Simulation summary

W2RuFe3 (Ama2), +0.5% isotropic strain within the (010) plane
functional: PBEsol
density of states within about 0.4 eV of the Fermi energy: 1.148 states/eV per atom
spin polarization near the Fermi level: 6.46 %
largest single-site spin moment (m_max): 1.262 μ_B
strain-induced change in total energy: 0.893 meV atom⁻¹
mean in-plane normal stress in the tension-positive convention: 2.608 GPa

defect chalcopyrite manganese thiogallate
functional: PBEsol
computed VBM–CBM gap: 0.87 eV
experiment: band gap = 3.75 eV (single crystal, along c, spectroscopic ellipsometry)

Lu4Ti3O12 (R-3), lattice parameters set to La4Ti3O12 values
functional: PBE
mean nearest-neighbour (NN) spacing: 2.080 Å
avg. 1NN shell distance (Lu site): 2.490 Å

ScMoGa2 (Pmm2)
functional: r2SCAN
computed VBM–CBM gap: 0.00 eV